Computed values

Task: estimate the MACE-MPA-0 (machine-learned potential) result for LiMgIr4Sn4 (Pmm2) (1 + 1 superlattice).
Answer: G_Hill 42.55 GPa, Young's modulus (Voigt–Reuss–Hill average) 114.0 GPa, highest zone-center phonon frequency of the computed cell 378.5 cm^-1, isotropic Poisson ratio (VRH) 0.340, longitudinal acoustic velocity (polycrystalline average) 3.942 km/s and polycrystalline transverse sound velocity 1.941 km/s

Q: What does PET-MAD-S 1.6 (machine-learned potential) give for orthorhombic HfNbPt2Si2 (Pmn21, #31)?
A: The G_Hill is 80.76 GPa, the Young's modulus (Voigt–Reuss–Hill average) is 213.1 GPa, the highest zone-center phonon frequency of the computed cell is 406.1 cm^-1, the isotropic Poisson ratio (VRH) is 0.320, the longitudinal acoustic velocity (polycrystalline average) is 4.884 km/s and the polycrystalline transverse sound velocity is 2.515 km/s.

Task: estimate the SevenNet-0 (machine-learned potential) result for monoclinic ordered Ba0.5Sr0.5NiSn (P21/m, #11) (m/n superlattice, m = 2, n = 2).
Answer: G_Hill 13.79 GPa, Young's modulus (Voigt–Reuss–Hill average) 35.74 GPa, isotropic Poisson ratio (VRH) 0.296, longitudinal acoustic velocity (polycrystalline average) 2.813 km/s, polycrystalline transverse sound velocity 1.514 km/s and Debye temperature from elastic constants 168.4 K

Q: What does MACE-MPA-0 (machine-learned potential) give for tetragonal SrFeCoP2 (I-4m2, #119)?
A: The G_Hill is 45.91 GPa, the Young's modulus (Voigt–Reuss–Hill average) is 118.2 GPa, the c11 is 196.2 GPa, the c12 is 53.43 GPa, the c13 is 64.62 GPa and the c33 is 105.7 GPa.

Q: What does WC give for tetragonal YScN2 (P4/mmm, #123) (m/n superlattice, m = 1, n = 1)?
A: The G_Hill is 140.3 GPa, the Young's modulus (Voigt–Reuss–Hill average) is 336.4 GPa, the isotropic Poisson ratio (VRH) is 0.199, the longitudinal acoustic velocity (polycrystalline average) is 8.460 km/s, the polycrystalline transverse sound velocity is 5.187 km/s and the Debye temperature from elastic constants is 727.1 K.

Task: estimate the HSE06 result for trigonal ordered CdSe0.5S0.5 (P3m1, #156) (m/n superlattice, m = 2, n = 2).
Answer: G_Hill 17.13 GPa, Young's modulus (Voigt–Reuss–Hill average) 46.47 GPa, isotropic Poisson ratio (VRH) 0.356, longitudinal acoustic velocity (polycrystalline average) 3.874 km/s, polycrystalline transverse sound velocity 1.830 km/s and Debye temperature from elastic constants 203.7 K

Q: What does PET-OMAD-S (machine-learned potential) give for trigonal Ir2Pb3 (P-3m1, #164)?
A: The G_Hill is 23.81 GPa, the Young's modulus (Voigt–Reuss–Hill average) is 66.51 GPa, the c11 is 141.2 GPa, the c12 is 96.00 GPa, the c13 is 98.69 GPa and the c33 is 109.1 GPa.

Q: What does PET-OMat-S (machine-learned potential) give for trigonal YAgTe2 (P-3m1, #164)?
A: The G_Hill is 15.07 GPa, the Young's modulus (Voigt–Reuss–Hill average) is 40.78 GPa, the c11 is 72.24 GPa, the c12 is 31.66 GPa, the c13 is 33.53 GPa and the c33 is 74.51 GPa.

Q: What does MACE-MPA-0 (machine-learned potential) give for trigonal Sc2BiSb (P3m1, #156) (m/n superlattice, m = 2, n = 2)?
A: The G_Hill is 36.68 GPa, the Young's modulus (Voigt–Reuss–Hill average) is 91.76 GPa, the highest zone-center phonon frequency of the computed cell is 230.1 cm^-1, the isotropic Poisson ratio (VRH) is 0.251, the longitudinal acoustic velocity (polycrystalline average) is 4.102 km/s and the polycrystalline transverse sound velocity is 2.366 km/s.

Q: What does MACE-MPA-0 (machine-learned potential) give for Co4Al3Si (P4/mmm)?
A: The G_Hill is 108.1 GPa, the Young's modulus (Voigt–Reuss–Hill average) is 275.1 GPa, the c11 is 307.4 GPa, the c12 is 154.4 GPa, the c13 is 150.8 GPa and the c33 is 291.4 GPa.

Q: What does PET-OMat-S (machine-learned potential) give for PdAuNiSn2 (P3m1)?
A: The G_Hill is 16.53 GPa, the Young's modulus (Voigt–Reuss–Hill average) is 47.02 GPa, the c11 is 123.2 GPa, the c12 is 96.92 GPa, the c13 is 77.15 GPa and the c33 is 166.1 GPa.

Q: What does PET-OMat-S (machine-learned potential) give for SrNiPtGe (P2/c) (2 + 2 superlattice)?
A: The G_Hill is 27.39 GPa, the Young's modulus (Voigt–Reuss–Hill average) is 72.69 GPa, the isotropic Poisson ratio (VRH) is 0.327, the longitudinal acoustic velocity (polycrystalline average) is 3.621 km/s, the polycrystalline transverse sound velocity is 1.836 km/s and the Debye temperature from elastic constants is 221.5 K.

Task: estimate the PET-OMat-S (machine-learned potential) result for trigonal Mg2CrMoN4 (P-3m1, #164) (m/n superlattice, m = 2, n = 2).
Answer: G_Hill 177.7 GPa, Young's modulus (Voigt–Reuss–Hill average) 424.4 GPa, isotropic Poisson ratio (VRH) 0.194, longitudinal acoustic velocity (polycrystalline average) 9.101 km/s, polycrystalline transverse sound velocity 5.606 km/s and Debye temperature from elastic constants 876.5 K

Q: What does SevenNet-0 (machine-learned potential) give for tetragonal LaYPt4Ga4 (P4/nmm, #129) (m/n superlattice, m = 2, n = 2)?
A: The G_Hill is 4.54 GPa, the Young's modulus (Voigt–Reuss–Hill average) is 13.43 GPa, the c11 is 109.8 GPa, the c12 is 99.87 GPa, the c13 is 109.9 GPa and the c33 is 133.7 GPa.

Q: What does PET-OMat-S (machine-learned potential) give for orthorhombic HfZrTiAlN (Pmma, #51) (m/n superlattice, m = 2, n = 2)?
A: The G_Hill is 84.89 GPa, the Young's modulus (Voigt–Reuss–Hill average) is 210.3 GPa, the isotropic Poisson ratio (VRH) is 0.239, the longitudinal acoustic velocity (polycrystalline average) is 5.793 km/s, the polycrystalline transverse sound velocity is 3.394 km/s and the Debye temperature from elastic constants is 443.1 K.

Q: What does PET-OMat-S (machine-learned potential) give for Cu3Ni3Sn2 (P-3m1) (2 + 2 superlattice)?
A: The G_Hill is 46.60 GPa, the Young's modulus (Voigt–Reuss–Hill average) is 125.2 GPa, the isotropic Poisson ratio (VRH) is 0.344, the longitudinal acoustic velocity (polycrystalline average) is 4.606 km/s, the polycrystalline transverse sound velocity is 2.249 km/s and the Debye temperature from elastic constants is 315.0 K.

Task: estimate the SevenNet-0 (machine-learned potential) result for orthorhombic ordered Ga2Se2Te0.5S0.5 (Pmm2, #25) (m/n superlattice, m = 2, n = 2).
Answer: G_Hill 11.90 GPa, Young's modulus (Voigt–Reuss–Hill average) 29.88 GPa, isotropic Poisson ratio (VRH) 0.255, longitudinal acoustic velocity (polycrystalline average) 2.920 km/s, polycrystalline transverse sound velocity 1.674 km/s and Debye temperature from elastic constants 179.2 K

Task: estimate the PET-OMat-S (machine-learned potential) result for cubic ordered CsSn0.5Ge0.5I3 (Fm-3m, #225) (m/n superlattice, m = 1, n = 1).
Answer: G_Hill 7.36 GPa, Young's modulus (Voigt–Reuss–Hill average) 19.35 GPa, isotropic Poisson ratio (VRH) 0.314, longitudinal acoustic velocity (polycrystalline average) 2.499 km/s, polycrystalline transverse sound velocity 1.301 km/s and Debye temperature from elastic constants 120.5 K

Task: estimate the SevenNet-l3i5 (machine-learned potential) result for trigonal ZnCoPd6 (P-3m1, #164) (m/n superlattice, m = 2, n = 2).
Answer: G_Hill 38.00 GPa, Young's modulus (Voigt–Reuss–Hill average) 106.2 GPa, isotropic Poisson ratio (VRH) 0.398, longitudinal acoustic velocity (polycrystalline average) 4.571 km/s, polycrystalline transverse sound velocity 1.883 km/s and Debye temperature from elastic constants 258.5 K

Q: What does EAM (force field) give for orthorhombic FeNi5 (Cmmm, #65)?
A: The G_Hill is 75.21 GPa, the Young's modulus (Voigt–Reuss–Hill average) is 196.1 GPa, the isotropic Poisson ratio (VRH) is 0.304, the longitudinal acoustic velocity (polycrystalline average) is 5.516 km/s, the polycrystalline transverse sound velocity is 2.928 km/s and the Debye temperature from elastic constants is 437.8 K.

Q: What does SevenNet-l3i5 (machine-learned potential) give for rhombohedral ordered Ba0.5Sr0.5PbBr (R3m, #160) (m/n superlattice, m = 1, n = 1)?
A: The G_Hill is 4.72 GPa, the Young's modulus (Voigt–Reuss–Hill average) is 13.29 GPa, the highest zone-center phonon frequency of the computed cell is 116.5 cm^-1, the isotropic Poisson ratio (VRH) is 0.408, the longitudinal acoustic velocity (polycrystalline average) is 2.267 km/s and the polycrystalline transverse sound velocity is 0.894 km/s.

Q: What does rigid-ion Morse (force field) give for rutile GeO2 (P42/mnm, #136)?
A: The G_Hill is 164.2 GPa, the Young's modulus (Voigt–Reuss–Hill average) is 412.4 GPa, the c11 is 435.1 GPa, the c12 is 184.0 GPa, the c13 is 184.4 GPa and the c33 is 576.7 GPa.
Experiment gives it a shear modulus of 150 GPa (tetragonal, isotropic average), a Young's modulus of 378 GPa (tetragonal), a C11 of 337.2 GPa (single crystal, ultrasonics), a C12 of 188.2 GPa (single crystal, ultrasonics), a C13 of 187.4 GPa (single crystal, ultrasonics) and a C33 of 599.4 GPa (single crystal, ultrasonics).

Task: estimate the PET-OMat-S (machine-learned potential) result for monoclinic Hf2TaWSi2 (P21/m, #11) (m/n superlattice, m = 4, n = 4).
Answer: G_Hill 98.51 GPa, Young's modulus (Voigt–Reuss–Hill average) 250.2 GPa, isotropic Poisson ratio (VRH) 0.270, longitudinal acoustic velocity (polycrystalline average) 4.995 km/s, polycrystalline transverse sound velocity 2.804 km/s and Debye temperature from elastic constants 360.0 K

Q: What does PET-OMat-S (machine-learned potential) give for orthorhombic RhPt2Ga2 (Cmmm, #65)?
A: The G_Hill is 31.81 GPa, the Young's modulus (Voigt–Reuss–Hill average) is 89.80 GPa, the highest zone-center phonon frequency of the computed cell is 222.3 cm^-1, the isotropic Poisson ratio (VRH) is 0.411, the longitudinal acoustic velocity (polycrystalline average) is 3.918 km/s and the polycrystalline transverse sound velocity is 1.520 km/s.

Task: estimate the MACE-MPA-0 (machine-learned potential) result for TaVSi4 (P4/nmm) (2 + 2 superlattice).
Answer: G_Hill 112.5 GPa, Young's modulus (Voigt–Reuss–Hill average) 284.4 GPa and isotropic Poisson ratio (VRH) 0.264

Task: estimate the PET-MAD-S 1.6 (machine-learned potential) result for HfZrTi2Ge8 (Pmm2) (1 + 1 superlattice).
Answer: G_Hill 68.43 GPa, Young's modulus (Voigt–Reuss–Hill average) 168.7 GPa, isotropic Poisson ratio (VRH) 0.233, longitudinal acoustic velocity (polycrystalline average) 5.048 km/s, polycrystalline transverse sound velocity 2.979 km/s and Debye temperature from elastic constants 382.3 K

Task: estimate the r²SCAN result for hexagonal ordered FrZn0.5Cd0.5As (P-6m2, #187) (m/n superlattice, m = 1, n = 1).
Answer: G_Hill 16.87 GPa, Young's modulus (Voigt–Reuss–Hill average) 42.47 GPa, c11 69.50 GPa, c12 29.58 GPa, c13 8.36 GPa and c33 45.37 GPa

Task: estimate the PET-OMAD-S (machine-learned potential) result for MgZr2In (P4/mmm).
Answer: G_Hill 34.53 GPa, Young's modulus (Voigt–Reuss–Hill average) 90.89 GPa, c11 104.8 GPa, c12 66.13 GPa, c13 71.37 GPa and c33 115.4 GPa

Task: estimate the PET-OMAD-S (machine-learned potential) result for monoclinic Sc2C3N6 (C2/m, #12).
Answer: G_Hill 56.84 GPa, Young's modulus (Voigt–Reuss–Hill average) 147.2 GPa, highest zone-center phonon frequency of the computed cell 2093 cm^-1, isotropic Poisson ratio (VRH) 0.295, longitudinal acoustic velocity (polycrystalline average) 8.145 km/s and polycrystalline transverse sound velocity 4.391 km/s

Q: What does MACE-MPA-0 (machine-learned potential) give for orthorhombic CoZnSn (Amm2, #38)?
A: The G_Hill is 52.56 GPa, the Young's modulus (Voigt–Reuss–Hill average) is 134.9 GPa, the isotropic Poisson ratio (VRH) is 0.283, the longitudinal acoustic velocity (polycrystalline average) is 4.696 km/s, the polycrystalline transverse sound velocity is 2.582 km/s and the Debye temperature from elastic constants is 332.8 K.

Q: What does MACE-MPA-0 (machine-learned potential) give for monoclinic TaNbCr3Co (P2/c, #13) (m/n superlattice, m = 2, n = 2)?
A: The G_Hill is 76.41 GPa, the Young's modulus (Voigt–Reuss–Hill average) is 203.1 GPa, the isotropic Poisson ratio (VRH) is 0.329, the longitudinal acoustic velocity (polycrystalline average) is 5.499 km/s, the polycrystalline transverse sound velocity is 2.776 km/s and the Debye temperature from elastic constants is 387.8 K.

Q: What does PBEsol give for rock-salt PbSe?
A: The G_Hill is 30.47 GPa, the Young's modulus (Voigt–Reuss–Hill average) is 76.97 GPa, the c11 is 139.2 GPa, the c12 is 11.55 GPa, the c44 is 17.64 GPa and the isotropic Poisson ratio (VRH) is 0.263.
Experiment gives it a shear modulus of 26.2 GPa (isotropic average of measured elastic constants), a Young's modulus of 64.3 GPa (polycrystal, resonant ultrasound spectroscopy), a C11 of 124 GPa (300 K), a C12 of 19.8 GPa (rock salt, 195.8 K), a C44 of 15.53 GPa (cubic, single crystal, 298 K) and a Poisson's ratio of 0.27 (polycrystal, PECS sintered).